Calculated properties

Rb2UO4 [Pbam], temperature: 300 by Boltzmann equation in PET-OMat, on a structure that the potential relaxed and DFT didn't -> mean lattice thermal conductivity at 300 K by the Boltzmann equation in a learned potential 2.76 W/(m K), lattice thermal conductivity in its best direction at 300 K by the Boltzmann equation in a learned potential 5.81 W/(m K), lattice thermal conductivity in its worst direction at 300 K by the Boltzmann equation in a learned potential 1.19 W/(m K), ratio of the best direction's lattice thermal conductivity to the worst's at 300 K by the Boltzmann equation in a learned potential 4.86, mean lattice thermal conductivity with one isotope of each element at 300 K by the Boltzmann equation in a learned potential 2.77 W/(m K), mean width of the phonons, as a share of their frequency, at 300 K by the Boltzmann equation in a learned potential 3.4 %
HfPbS3 [R3c, rhombohedral] by r2SCAN+rVV10 -> magnetic moment 0.00 μB/atom
HfSiS [P4/nmm, tetragonal] by DFT-r2SCAN -> mean absorption of a small sphere in water from 700 to 1350 nm 6.3 μm² per μm³, mean absorption of a small sphere in water from 400 to 700 nm 12.0 μm² per μm³
Tl5Th3 [Cmcm, orthorhombic] by r2SCAN+rVV10, from the Fermi surface -> mean plasma frequency 2.63 eV
SnCa2Sr3S6 [P1, triclinic] by DFT-r2SCAN -> calculated band gap 2.02 eV
Li2NiAl3 [P4/mmm] by DFT-PBE -> magnetic moment 0.00 μB/atom
Lu2BN2 [Cmcm, orthorhombic] by DFT-r2SCAN -> magnetic moment 0.00 μB/atom
SrHF [P-62m, hexagonal] by DFT-r2SCAN -> density 3.96 g/cm³, energy above competing phases 25 meV/atom, cohesive energy 4.10 eV/atom
Hf5Te4 [I4/m, tetragonal] by DFT-r2SCAN -> mean ε2 of the transitions between bands from 800 to 2500 nm 31.1, mean absorption of a small sphere in water from 700 to 1350 nm 6.8 μm² per μm³, mean absorption of a small sphere in water from 400 to 700 nm 19.0 μm² per μm³
Be2RhNi [Fm-3m, cubic] by phonons alone in r2SCAN, at 300 K -> mean free path of electrons at 300 K in r2SCAN 25.7 nm
AcTlSe2 [I41/amd, tetragonal] by DFT-r2SCAN -> magnetic moment 0.00 μB/atom
VNa3S4 [I-43m, cubic], start: HSE06 by G0W0@HSE06 -> least direct gap by G0W0 from HSE06 2.42 eV, excess of the least direct gap over the band gap by G0W0 from HSE06 0.00 eV [experimental value: VNa3S4 (P-421c): optical gap = 2.1 eV (roughly, at an unstated temperature, by diffuse reflectance, on a powder)]
Pd3Te2 [Cmcm, orthorhombic] by DFT-r2SCAN -> width of the hyperbolic range of photon energy 0.00 eV, chroma C* 14, lightness L* 80, redness a* 2, yellowness b* 14, least plasma energy over polarisations 3.52 eV
AgPd5P [P4/mmm, tetragonal], pair: Ag Pd by PET-MAD, in a cluster expansion on structures that the potential relaxed and DFT didn't -> disordering temperature by a learned potential's cluster expansion 2110 K, share of antisites at 1000 K by a learned potential's cluster expansion 12.8 %, ordering energy by a learned potential's cluster expansion 92 meV per atom
1T-TaTe2 [P-3m1, trigonal] by r2SCAN+rVV10, from the optical spectrum -> plasma energy of the free electrons 4.05 eV [experimental value: TaTe2 (C2/m): plasma energy = 2.83 eV (in the basal plane, 300 K, ab-plane reflectance)]
Os2NaSi2 [I4/mmm, tetragonal] by DFT-r2SCAN -> magnetic moment 0.00 μB/atom
Li3BN2 [P42/mnm] by DFT-r2SCAN -> density 1.78 g/cm³, energy above competing phases -200 meV/atom, cohesive energy 4.37 eV/atom [experimental value: Li3BN2 (α, tetragonal, P42212): density = 1.747 g/cm³ (calculated from X-ray cell)]
RbTlSe [P4/nmm] by r2SCAN+rVV10 -> density 5.89 g/cm³, energy above competing phases 61 meV/atom, cohesive energy 2.79 eV/atom
In3Y5 [P63/mcm, hexagonal], wavelength: 633, thickness: 10 by DFT-r2SCAN -> chroma C* 13, share of sunlight that a flat surface absorbs 48 %, transmittance of daylight through a film 10 nm thick 37 %, width of the hyperbolic range of photon energy 0.00 eV, contrast of the reflectance between polarisations at 633 nm 8 points
RuYbH3 [Pm-3m, cubic] by DFT-r2SCAN -> volume 9.4 Å³/atom
In2MgSe4 [P-42m, tetragonal] by DFT-r2SCAN -> volume 28.7 Å³/atom
Mg6Ni16P7 [Fm-3m], compare: mixture by RPBE -> band gap in RPBE 0.00 eV
Al4CuCoMg2 [Amm2, orthorhombic] by DFT-r2SCAN -> magnetic moment 0.00 μB/atom
KAcS2 [R-3m] by DFT-HSE06 -> calculated least direct gap 3.92 eV